{"formula": "CuWAl6", "sg": "P4/mmm", "xc": "r²SCAN", "C33 [GPa]": 190.0, "C44 [GPa]": 16.92, "Poisson's ratio (Voigt–Reuss–Hill average)": 0.385, "aggregate compressional wave velocity V_P [km/s]": 5.382, "aggregate shear-wave velocity V_S [km/s]": 2.327, "Debye temperature derived from elastic moduli [K]": 318.5}
{"formula": "B2 SiRu", "xc": "DFT-LDA", "compression modulus [GPa]": 286}
{"formula": "ZrTiN2", "sg": "R3m", "xc": "GGA-PBEsol", "formation energy [eV/atom]": -1.5}
{"formula": "Zn3NSb", "sg": "Pm-3m, No. 221", "xc": "PET-MAD-S 1.6 (machine-learned potential)", "cell volume per atom [Å^3/atom]": 15}
{"formula": "Al2GaInN4", "sg": "I-4, No. 82", "xc": "PW91", "calculated electronic band gap [eV]": 2.3}
{"formula": "MgCNi3", "sg": "Pm-3m", "case": "at 3 GPa", "xc": "GGA-PBE", "density of states within about 0.2 eV of the Fermi energy [states/eV per atom]": 0.887}
{"formula": "Ba (barium)", "sg": "I4/mmm, No. 139", "lab value": "Ba (Im-3m): volume 62.50 Å³/atom (5 K, diffraction)", "xc": "GGA-PBE", "cell volume per atom [Å^3/atom]": 64}
{"formula": "IrAg3", "sg": "Pm-3m, No. 221", "xc": "GGA-PBEsol", "density of states within about 0.4 eV of the Fermi energy [states/eV per atom]": 0.764, "highest phonon frequency at q = 0 for the cell used in the calculation [cm⁻¹]": 196.5, "mixing energy relative to Ir and Ag in the Fm-3m structure [meV atom⁻¹]": 414.3}
{"formula": "zinc-blende GaAs", "sg": "F-43m", "case": "+3% uniaxial strain along [001]", "xc": "GGA-PBE", "energy relative to the unstrained structure [meV atom⁻¹]": 5.002, "longitudinal stress in uniaxial tension (+) or compression (−) [GPa]": 2.245}
{"formula": "Li3As (lithium arsenide)", "sg": "Fm-3m, No. 225", "lab value": "Li3As (P63/mmc): volume 16.27 Å³/atom (diffraction)", "xc": "revPBE+D3(BJ)+SOC", "cell volume per atom [Å^3/atom]": 12}
{"formula": "AlB2-type vanadium diboride", "case": "strained +6.75% in shear between [0001] and [11-20]", "xc": "GGA-PBEsol", "mean NN distance [Å]": 1.885, "d_min(V–first shell) [Å]": 2.213, "longest V–X distance (X = first-shell neighbor) [Å]": 2.345}
{"formula": "RuWTiC", "sg": "P-6m2, No. 187", "case": "in the unit cell of TiWAlC", "xc": "WC", "density of states within about 0.2 eV of the Fermi energy [states/eV per atom]": 0.577}
{"formula": "BN (boron nitride)", "sg": "F-43m, No. 216", "case": "at a pressure of 4 GPa", "lab value": "BN (hexagonal (h-BN), P63/mmc): smallest direct gap 6.45 eV (film, doped, 300 K, photocurrent excitation spectroscopy)", "xc": "HSE", "calculated minimum direct energy gap [eV]": 10.59}
{"formula": "ordered Mg0.5Zn0.5O", "sg": "R-3m, No. 166", "case": "biaxial ε_∥ = +1.5%, (0001) plane", "xc": "DFT-LDA", "cell volume per atom [Å^3/atom]": 9}
{"formula": "antifluorite lithium sulfide", "xc": "LDA+SOC", "calculated minimum direct energy gap [eV]": 4.346}
{"formula": "A7 antimony", "case": "biaxial ε_∥ = -1%, (0001) plane", "xc": "vdW-DF-cx", "energy relative to the unstrained structure [meV atom⁻¹]": 2.010, "average in-plane stress (tensile positive) [GPa]": -0.882}
{"formula": "SnP3 (tin triphosphide)", "sg": "R-3m, No. 166", "xc": "GGA-PBEsol", "electrical resistivity at 300 K [micro-ohm cm]": 36}
{"formula": "C15 Mo2Zr", "case": "biaxial ε_∥ = -2.4%, (001) plane", "xc": "GGA-PBEsol", "ρλ figure of merit for c-axis transport [10⁻¹⁶ Ω m²]": 10.61, "energy relative to the unstrained structure [meV atom⁻¹]": 16.28, "average in-plane stress (tensile positive) [GPa]": -6.097}
{"formula": "Al2PAs", "sg": "R-3m", "xc": "GFN1-xTB (tight binding)", "C44 [GPa]": 52.35, "Poisson's ratio (Voigt–Reuss–Hill average)": 0.322, "aggregate compressional wave velocity V_P [km/s]": 5.859, "aggregate shear-wave velocity V_S [km/s]": 3.001, "Debye temperature derived from elastic moduli [K]": 390.8}
{"formula": "AlWHfC", "sg": "P-6m2, No. 187", "xc": "r²SCAN", "electrical resistivity at 300 K [micro-ohm cm]": 73}
{"formula": "K (potassium)", "sg": "Im-3m, No. 229", "case": "at a pressure of 6 GPa", "lab value": "K (bcc, Im-3m) at ambient pressure: band gap 0 eV (a metal, no gap)", "xc": "GGA-PBEsol", "calculated electronic band gap [eV]": 0.0}
{"formula": "VWHfC2", "sg": "R3m, No. 160", "xc": "SevenNet-0 (machine-learned potential)", "min. optical phonon freq. at Γ (imag. as negative) [cm⁻¹]": 84.85}
{"formula": "HfTi2CN2", "sg": "I4/mmm, No. 139", "xc": "GGA-PBEsol", "a [Å]": 3.099, "length of lattice vector c [Å]": 12.93, "density [g/cm³]": 8.403, "mean NN distance [Å]": 2.109}
{"formula": "δ-CuTi", "xc": "r²SCAN", "resistivity–mean free path product in the basal plane [10⁻¹⁶ Ω m²]": 4.881, "ρλ figure of merit for c-axis transport [10⁻¹⁶ Ω m²]": 6.837}
{"formula": "β1-AlCu3", "case": "biaxial ε_∥ = +1.6%, (001) plane", "xc": "GGA-PBEsol", "remark": "without LO-TO splitting", "highest phonon wavenumber at q = 0 (without LO–TO splitting) [cm⁻¹]": 298}
{"formula": "rock-salt magnesium sulfide", "sg": "Fm-3m, No. 225", "case": "at a pressure of 15 GPa", "xc": "PET-OMAD-S (machine-learned potential)", "shear modulus (VRH average) [GPa]": 84.19, "isotropic Young's modulus in the Voigt–Reuss–Hill (VRH) scheme [GPa]": 214.9, "C11 [GPa]": 310.6, "C12 [GPa]": 85.03, "C44 [GPa]": 69.14, "Poisson's ratio (Voigt–Reuss–Hill average)": 0.276}
{"formula": "tetragonal calcium carbide", "lab value": "CaC2 (P-1): volume 16.32 Å³/atom (diffraction)", "xc": "r²SCAN", "cell volume per atom [Å^3/atom]": 16}
{"formula": "GaAlN2", "sg": "P3m1", "case": "+3% biaxial strain in the (0001) plane", "xc": "PET-OMAD-S (machine-learned potential)", "average κ_L at 300 K [W/(m K)]": 115.8, "κ_L (⊥ c, 300 K) [W/(m K)]": 131.4, "lattice contribution to the c-axis thermal conductivity at 300 K [W/(m K)]": 84.79, "average κ_L at 300 K (isotopically pure) [W/(m K)]": 120.9}
{"formula": "gray tin (tin)", "lab value": "C11 69 GPa (inelastic neutron scattering), C12 29 GPa (diamond), C44 36 GPa (gray tin (α), single crystal); Sn (I41/amd): Young's modulus 50 GPa (293 K, annealed); Sn (beta (white tin), I41/amd): Poisson's ratio 0.33; Sn (tetragonal, I41/amd): shear modulus 18.4 GPa", "xc": "PET-OMAD-S (machine-learned potential)", "shear modulus (VRH average) [GPa]": 18.46, "isotropic Young's modulus in the Voigt–Reuss–Hill (VRH) scheme [GPa]": 48.27, "C11 [GPa]": 57.79, "C12 [GPa]": 33.83, "C44 [GPa]": 24.67, "Poisson's ratio (Voigt–Reuss–Hill average)": 0.308}
{"formula": "RuTaCN", "sg": "P3m1, No. 156", "xc": "MACE-MPA-0 (machine-learned potential)", "remark": "without LO-TO splitting", "highest phonon wavenumber at q = 0 (without LO–TO splitting) [cm⁻¹]": 409}
{"formula": "B19 IrW", "case": "biaxial ε_∥ = +0.75%, (001) plane", "lab value": "unstrained IrW (Pmma): volume 14.78 Å³/atom (diffraction)", "xc": "r²SCAN", "cell volume per atom [Å^3/atom]": 15}
{"formula": "AgBaSF", "sg": "P4/nmm, No. 129", "xc": "GGA-PBEsol", "formation energy [eV/atom]": -2.1}